compound & symmetry & system & functional & remark & result & expt. \\
\hline
NbVO5 & Cm & - & PET-MAD-S 1.6 (machine-learned potential) & - & cell volume per atom 13.1 Å^3/atom & - \\
ilmenite-type ZnGeO$_{3}$(11$\bar{2}$0) & R$\bar{3}$, No. 148 & 10.0 Å thick film & PBEsol & doubtful: the cells may differ in a second way, such as a distortion that only some of them made, so their differences needn't come from the stated change & average nearest-neighbor distance 1.869 Å; geometric slab thickness excluding atomic radii 9.630 Å; shortest interatomic distance 1.746 Å & - \\
CaGa$_{2}$P$_{2}$(11$\bar{2}$0) & P6$_{3}$/mmc, No. 194 & 3.9 Å thick film & PBE & - & average nearest-neighbor distance 2.405 Å; geometric slab thickness excluding atomic radii 2.037 Å; shortest interatomic distance 2.311 Å & - \\
Eu4ClF7 & P-43m & - & SevenNet-l3i5 (machine-learned potential) & - & compression modulus 60 GPa & - \\
MgZr$_{2}$O$_{5}$(001) & Cmcm, No. 63 & 10.4 Å thick film & rigid-ion Morse (force field) & - & E$_{surf}$ 2.52 J m⁻² & - \\
InCu$_{3}$O$_{2}$(100) & P2, No. 3 & 9.1 Å thick film & PBE & - & E$_{surf}$ 0.38 J m⁻² & - \\
ordered ZnS$_{0.8}$Te$_{0.2}$ & I$\bar{4}$m2, No. 119 & - & r2SCAN & - & a 3.926 Å; lattice parameter c 27.49 Å; density 4.569 g/cc; average nearest-neighbor distance 2.377 Å; shortest interatomic distance 2.354 Å & - \\
hcp Cd & P63/mmc & - & PBE & - & cell volume per atom 23.2 Å^3/atom & volume = 21.59 Å³/atom (diffraction) \\
rocksalt PbSe & - & $\mathrm{V_{Pb}}^{×}$ defect, supercell size: 32 atoms, chemical potential limit: Pb-rich & SevenNet-l3i5 (machine-learned potential) & - & energy of formation 1.57 eV & - \\
La$_{2}$SO$_{6}$(001) & C2/c, No. 15 & 16.1 Å thick film & LDA & doubtful: it includes the strain energy of another functional's geometry & E$_{surf}$ 0.97 J m⁻² & - \\
In2PAs & P-4m2 & neutral In vacancy, 32-atom cell, from the pure elements & PBE+D3(BJ) & doubtful: it includes the strain energy of another functional's geometry & energy of formation 3.11 eV & - \\
zincblende AlP(110) & F$\bar{4}$3m, No. 216 & 5.8 Å thick film & SevenNet-l3i5+D3(BJ) (machine-learned potential) & - & E$_{surf}$ 1.22 J m⁻² & - \\
ScMo2Ga4 & I4/mmm & (101) surface, 8.2 Å film & PBEsol & - & mean density of states in a window of roughly ±0.2 eV centred on E$_{F}$ 0.544 states/eV per atom & - \\
ordered Hg$_{0.8}$Zn$_{0.2}$S(11$\bar{2}$0) & R3m, No. 160 & 4.2 Å thick film & PET-MAD-S 1.6 (machine-learned potential) & - & E$_{surf}$ 0.22 J m⁻² & - \\
Si4Ge3C & P-43m & Al substituting for Si, 6.25% Al & LDA & doubtful & mean density of states in a window of roughly ±0.4 eV centred on E$_{F}$ 0.155 states/eV per atom & - \\
Ag$_{3}$Li$_{3}$Ga$_{2}$ & P$\bar{6}$m2, No. 187 & $\mathrm{V_{Ga}}^{×}$ defect (site 1 of 2), pure-element reservoirs, 24-atom supercell & PBEsol & - & energy of formation 0.81 eV & - \\
InGa$_{2}$Se$_{3}$ & Cm, No. 8 & 2D slab, 1 monolayer & HSE06@PBE & - & calculated E$_{g}$ (direct) 2.596 eV & - \\
ordered Ge$_{0.5}$Si$_{0.5}$O$_{2}$ & F222, No. 22 & - & PBEsol & - & Γ-point frequency of the computational cell's topmost phonon branch 876.1 1/cm & - \\
Al$_{4}$P$_{2}$AsSb(010) & Cm, No. 8 & 10.1 Å thick film & PBEsol & - & electron affinity 4.61 eV & - \\
tetragonal WO$_{3}$(100) & P4/ncc, No. 130 & 13.2 Å thick film & r2SCAN & doubtful: it includes the strain energy of another functional's geometry & E$_{surf}$ 0.98 J m⁻² & - \\
NiCu$_{3}$ & R$\bar{3}$m, No. 166 & - & LDA & - & a 2.464 Å; lattice parameter c 24.22 Å; density 9.749 g/cc; average nearest-neighbor distance 2.454 Å; shortest interatomic distance 2.451 Å & - \\
SiCO$_{4}$(010) & Cc, No. 9 & 7.8 Å thick film & PBE & - & ionization potential (IP) 8.50 eV & - \\
NbCr$_{3}$C$_{4}$(100) & C2/m, No. 12 & 9.6 Å thick film & PBE & - & WF 3.95 eV & - \\
SnSiO4 & P2 & neutral Li interstitial, 36-atom cell, from the pure elements & SCAN & doubtful: it includes the strain energy of another functional's geometry & energy of formation -2.22 eV & - \\
Bi$_{2}$Sb$_{2}$STe$_{5}$(010) & Cm, No. 8 & 4.3 Å thick film & PBEsol & - & calculated E$_{g}$ 1.26 eV & - \\
In$_{2}$Sb$_{2}$Se$_{3}$Te$_{3}$ & Cm, No. 8 & 2D slab, 2 monolayers & HSE06@PBE & - & calculated E$_{g}$ (direct) 0.848 eV & - \\
beta-Ge$_{3}$N$_{4}$(0001) & P6$_{3}$/m, No. 176 & 6.2 Å thick film & PBEsol & - & ionization potential (IP) 6.09 eV & - \\
ω-Zr & P6/mmm & - & r2SCAN & - & mean density of states in a window of roughly ±0.4 eV centred on E$_{F}$ 0.923 states/eV per atom & - \\
PtNi$_{2}$Cu$_{2}$Al$_{5}$(11$\bar{2}$0) & P3m1, No. 156 & 7.9 Å thick film & LDA & - & E$_{surf}$ 1.72 J m⁻² & - \\
IrCu$_{2}$Al$_{3}$(010) & Cmmm, No. 65 & 6.3 Å thick film & PBEsol & - & mean density of states in a window of roughly ±0.2 eV centred on E$_{F}$ 0.366 states/eV per atom & - \\
In$_{5}$GaPSb$_{2}$As$_{3}$ & Cm, No. 8 & - & PBE & - & average distance from Sb to its 4 nearest neighbors 2.819 Å; average distance from As to its 4 nearest neighbors 2.662 Å & - \\
Zr$_{3}$GeO$_{8}$ & I$\bar{4}$2m, No. 121 & $\mathrm{Y_{Zr}}$ defect (8-fold site), 1/6 substitution & PBE & doubtful & cell spin magnetic moment 0.160 μ_B; highest spin moment of any atom 0.037 μ_B & - \\